Simulation summary

compound, space group, system, theory, remark, result, measured
Mo2NiSi4Ti, Pm, -1% axial strain in the [100] direction, r2SCAN+rVV10, -, density of states within about 0.2 eV of the Fermi level 0.449 states/eV per atom, -
B1 rubidium iodide, -, -, r2SCAN meta-GGA, -, volume 50.7 Å³ per atom, volume 49.21 Å³/atom (diffraction)
Ga6N5P, P31m, "biaxial ε∥ = +1.5%, (0001) plane", DFT (PBEsol), -, lowest optical phonon at the zone centre (negative if imaginary) 120.6 cm⁻¹, -
Fe7Ru, Im-3m, -, LDA (VWN), -, magnetic moment 2.02 μB per atom, -
BCo6HfZr, P4mm, "biaxial ε∥ = -3.6%, (100) plane", PET-OMat-S (machine-learned potential), -, volume 11.5 Å³ per atom, -
Mn2PCl, Cm, -, r2SCAN+rVV10, -, density of states within about 0.4 eV of the Fermi level 0.417 states/eV per atom; largest spin moment on one atom 3.777 μB, -
CrN8Nb7, P-3m1, -, DFT (PBE), -, density of states within about 0.4 eV of the Fermi level 0.392 states/eV per atom, -
WO2, P21/c, -, r2SCAN meta-GGA, -, density of states within about 0.4 eV of the Fermi level 0.183 states/eV per atom, -
S6Sn2V, P-3m1, -, rev-vdW-DF2, -, volume 21.1 Å³ per atom, -
CdMg2O4Zn, P4/mmm, "biaxial ε∥ = -1%, (100) plane", MACE-MPA-0 (machine-learned potential), -, volume 10.9 Å³ per atom, -
AlAs6Ga4In, P3m1, -, DFT (PBEsol), -, lattice constant a 4.039 Å; lattice constant c 20.04 Å; density 5.104 g/cm³; mean distance to the nearest neighbour 2.469 Å; shortest distance from As to its first shell of neighbours 2.451 Å; longest distance from As to its first shell of neighbours 2.628 Å, -
R8 germanium, -, "biaxial ε∥ = +2.4%, (0001) plane", GFN1-xTB (tight binding), "doubtful: the average over energy may be far from the value at the Fermi level itself, and can even change the other way", density of states within about 0.2 eV of the Fermi level 0.090 states/eV per atom, -
AgIn2Sn2, I4/mmm, -1% axial strain in the [110] direction, PBE+D3(BJ), -, density of states within about 0.2 eV of the Fermi level 0.411 states/eV per atom, -
SSe5Sn3, P3m1, -, r2SCAN+rVV10, -, hole mass (harmonic mean over directions) 0.671 m_e, -
MgZnSe2, P3m1, -1.6% biaxial strain in the (0001) plane, vdW-DF-cx, -, lowest optical phonon at the zone centre (negative if imaginary) 57.80 cm⁻¹, -
cubic perovskite BZO, -, +1.6% axial strain in the [111] direction, GW (G0W0 from LDA), -, calculated smallest direct gap 5.052 eV, "unstrained BaZrO3 (cubic perovskite, Pm-3m): smallest direct gap 4.89 eV (UV-visible transmittance)"